Zr4NO [I41md], -3% uniaxial strain along [001], other dimensions held by DFT (LDA) → calculated energy band gap 0.00 eV
Sr2AsI [R-3m] by DFT-PBEsol → calculated energy band gap 1.34 eV
ordered In0.5Ga0.5As [R-3m], +1.5% biaxial strain in (11-20), no Poisson relaxation by DFT-HSE06 → calculated energy band gap 0.00 eV; vs expt.: unstrained In0.5Ga0.5As (alloy, F-43m): band gap = 0.75 eV
6H-ZnS [P63mc], +1% biaxial strain in the (10-10) plane by DFT-HSE06 → calculated energy band gap 3.21 eV; vs expt.: unstrained ZnS (6H, P63mc): band gap = 3.84 eV
CdSe [I-43m], using the HgSe cell parameters by DFT-HSE06 → calculated energy band gap 1.88 eV; vs expt.: unstrained CdSe (wurtzite, P63mc): band gap = 1.75 eV (300 K)
YTa7O19 [P-6c2], (0001) biaxial strain, ε = +1.5% by CAM-B3LYP → calculated energy band gap 7.87 eV
AgTeO3 [P21/m] by DFT-HSE06 → calculated energy band gap 2.48 eV
WGeO4 [Pnna], (001) biaxial strain, ε = -1% by DFT-HSE06 → calculated energy band gap 1.90 eV
ζ-CoZn13 by vdW-DF-cx → calculated energy band gap 0.00 eV
MoNi3Ag4 [R3m], using the CoNi3Ag4 cell parameters by DFT-PBEsol → calculated energy band gap 0.00 eV
NiPdCu4Zn6 [I4/mmm] by HISS → calculated energy band gap 0.00 eV
VMoB2 [Pm] by r²SCAN+rVV10 → calculated energy band gap 0.00 eV
FrCs3H4O4 [P1], P1 site ordering, fraction of unlike pairs = 50% by mTASK → calculated energy band gap 6.91 eV
HgGaCl4 [P-1], under uniaxial strain of +1.2% in the [100] direction by DFT (LDA) → calculated energy band gap 2.61 eV
RbLiMoO4 [P31c], (0001) biaxial strain, ε = +1% by DFT-r2SCAN → calculated energy band gap 4.91 eV
MnS2 [R-3m], using the TiS2 cell parameters by PBEsol+DMFT → calculated energy band gap 0.75 eV; vs expt.: unstrained MnS2 (Pa-3): band gap = 2.0 eV (approximate value quoted from Zhou et al.)
SbN9 [R-3], at 0.5 GPa by PBEsol+D3(BJ) → calculated energy band gap 2.75 eV
RbLi2CrO4 [I-42m], AFM, alternating (101) planes by v2-sregTM → calculated energy band gap 0.46 eV
Ba3Nb2TiO9 [P-3m1] by optB86b-vdW → calculated energy band gap 0.00 eV
A15 Nb3Au, -3.6% biaxial strain in (001), no Poisson relaxation by DFT-r2SCAN → calculated energy band gap 0.00 eV; vs expt.: unstrained Nb3Au (Pm-3n): band gap = 0 eV (a metal, no gap)
SrPbZn2Cl8 [I-4] by DD-r²SCANH → calculated energy band gap 6.66 eV
VPt3S8 [C2/m] by r²SCAN+rVV10 → calculated energy band gap 0.00 eV
Rb2CuCrCl6 [P-3m1], magnetic configuration: parallel by LDA (VWN)+U → calculated energy band gap 0.65 eV
AgCu2GaTe4 [I-42m], (001) biaxial strain, ε = +2% by DFT (LDA) → calculated energy band gap 0.00 eV
CrRu2MoN4 [P3m1] by DFT-r2SCAN → calculated energy band gap 0.00 eV
Ta11Cr [Cmmm], at a pressure of 4 GPa by DFT-r2SCAN → calculated energy band gap 0.00 eV
Ag3PS4 [P-43m] by HSEsol → calculated energy band gap 1.01 eV; vs expt.: Ag3PS4 (Pmn21): band gap = 2.43 eV (powder, diffuse reflectance)
Ir3Pd [Pmmn], using the Co3Pd cell parameters by AM05 → calculated energy band gap 0.00 eV
AgIn2Sb [P4/mmm] by DFT-PBEsol → calculated energy band gap 0.00 eV
TiSn3S8 [R-3m], +2% biaxial strain in the (11-20) plane by PBEsol0 → calculated energy band gap 1.92 eV
Fe3MnSi4 [R3] by DFT-r2SCAN → calculated energy band gap 0.00 eV
Co6PtPd [P4/mmm], +3.6% strain along [110], no Poisson relaxation by DFT (LDA) → calculated energy band gap 0.00 eV